Simulation summary

With DFT-r2SCAN, we obtain for Cd5Al3B4 (space group P-6m2) a calculated electronic band gap of 0.00 eV.

Calculations on BaVS3 (space group P63/mmc) with DFT-r2SCAN yield a calculated density of 4.29 g/cm³, a cohesive energy E_c of 4.70 eV atom⁻¹ and a DOS(E_F) of 0.43 per eV per atom. As measured, BaVS3 (hexagonal, P63/mmc) has a density of 4.28 g/cm³ (X-ray diffraction).

Calculations on Tm2O3 (space group C2/m) with DFT-HSE06 (remark: 4f levels left out) yield a calculated E_g (direct) of 5.95 eV. As measured, Tm2O3 (Ia-3) has a band gap of 5.4 eV (optical edge).

With DFT-r2SCAN, we obtain for RbFe3O5 (space group R32) a net spin moment of 0.00 μB per atom.

With DFT-r2SCAN, we obtain for Li2CrHO2 (space group Imm2) a maximum on-site magnetic moment of 2.19 μ_B, a saturation magnetisation μ_0M_s of 0.00 T and a lowest energy among non-FM spin configurations, referenced to FM of -72.1 meV per magnetic atom.

Calculations on KCrCl3 (space group P21/c) with r²SCAN+rVV10 yield a maximum on-site magnetic moment of 3.38 μ_B, a saturation magnetisation μ_0M_s of 0.00 T and a lowest energy among non-FM spin configurations, referenced to FM of -7 meV per magnetic atom.

Calculations on VSbO5 (space group C2/c) with DFT-r2SCAN yield a calculated density of 4.16 g/cm³, an energy relative to competing phases of -41 meV atom⁻¹ and a cohesive energy E_c of 5.04 eV atom⁻¹.

With DFT-PBE, we obtain for GeO2 (space group F222) a net spin moment of 0.00 μB per atom.

Calculations on BaFe2O4 (space group Imm2) with r²SCAN+U yield a V/N of 15.8 A^3/atom. In the lab, BaFe2O4 (Cmc21) shows a volume of 15.47 Å³/atom (diffraction).

With DFT-r2SCAN, we obtain for Mg(N3)2 (space group I41/amd) a net spin moment of 0.00 μB per atom.

With r²SCAN+rVV10, we obtain for W3Se2Br12 (space group P-1) a formation enthalpy of -0.47 eV atom⁻¹.

With r²SCAN+D4, we obtain for AgLaOS (space group P4/nmm) a formation enthalpy of -2.26 eV atom⁻¹.

Calculations on Sm2(OH)3F3 (space group P-6) with vdW-DF-cx (remark: 4f moments left out) yield a net spin moment of 0.00 μB per atom.

Calculations on Tm3ScO6 (space group R-3) with DFT-PBE yield a V/N of 13.8 A^3/atom.

With r²SCAN+rVV10, we obtain for CdSnSeCl2 (space group Cmcm) a net spin moment of 0.00 μB per atom.

Calculations on ScTa4WPt2 (space group P-4m2) with DFT-PBE yield a calculated electronic band gap of 0.00 eV.